At the GGA-PBEsol level, Sr2YTaF12 (strontium yttrium tantalum fluoride) (C222) shows an a of 7.572 Å, a b lattice parameter of 10.95 Å, a c lattice constant of 5.375 Å, a calculated density of 5.014 g/cm^3 and a mean NN distance of 2.108 Å. According to GGA-PBEsol, monoclinic HfO2 (P21/c) has an a of 5.104 Å, a b lattice parameter of 5.188 Å, a c lattice constant of 5.265 Å, a calculated density of 10.17 g/cm^3, a mean NN distance of 2.079 Å and an interaxial angle β in the conventional cell of 99.63 deg. Measurements on HfO2 (P21/c) find a = 5.117, b = 5.175, c = 5.291 Å (on the paper's own axes) and a density of 10.108 g/cm³ (monoclinic, baddeleyite type, 298 K, X-ray density).